DFT results

DFT (PBEsol) run on TiSiC2 (space group P63mc), same cell size and shape as HfSiC2 finished: mean distance to the nearest neighbour = 2.004 Å, mean distance from the Ti site to its 4 nearest neighbours = 2.083 Å
DFT (PBE) run on PdBa4O6 (space group R-3c), under biaxial strain of +1.6% in the (10-10) plane (remark: doubtful) finished: electron effective mass = 2.31 m_e
PBE+U run on CoCu2F4 (space group P4122) finished: lattice constant a = 6.781 Å, lattice constant c = 8.577 Å
DFT (r2SCAN) run on hexagonal close-packed Zn, -1% [0001] uniaxial strain finished: density of states within about 0.2 eV of the Fermi level = 0.169 states/eV per atom, mean Fermi velocity = 15.24 10⁵ m/s, energy relative to the unstrained cell = 0.745 meV/atom, uniaxial stress, positive in tension = -1.395 GPa
MACE-MPA-0 (machine-learned potential) run on Sr2HfTiO6 (space group Pmm2) finished: volume = 13.4 Å³/atom
TPSS run on ZnMgPI, atomically thin sheet finished: computed smallest direct gap = 1.201 eV
PBEsol+D3(BJ) run on InTe (space group P63/mmc), under biaxial strain of -3.6% in the (0001) plane finished: computed band gap = 0.21 eV [observed: InTe (P63/mmc): band gap = 2.1 eV (film, 1 layer, scanning tunnelling spectroscopy)]
DFT (PBEsol) run on IrRu3 (space group Imm2), under biaxial strain of +0.8% in the (100) plane finished: longest distance from Ru to its first shell of neighbours = 2.715 Å, strain normal to the (100) plane = -0.479 %
DFT (LDA) run on cubic SnTe, under biaxial strain of -1% in the (001) plane finished: lowest optical phonon at the zone centre (negative if imaginary) = 34.92 cm⁻¹
PET-OMat-S (machine-learned potential) run on Ge2Si3 (space group Imm2), -0.5% [001] uniaxial strain finished: volume = 21.6 Å³/atom
SevenNet-0 (machine-learned potential) run on AgNi (space group P4/mmm) finished: shear modulus (Hill average) = 45.26 GPa, Young's modulus (Hill average) = 121.5 GPa, elastic constant C11 = 245.6 GPa, elastic constant C12 = 53.61 GPa, elastic constant C13 = 104.1 GPa, elastic constant C33 = 153.2 GPa
DFT (PBE) run on V2YLaO6 (space group P-3m1), nonmagnetic calculation finished: density of states within about 0.2 eV of the Fermi level = 1.197 states/eV per atom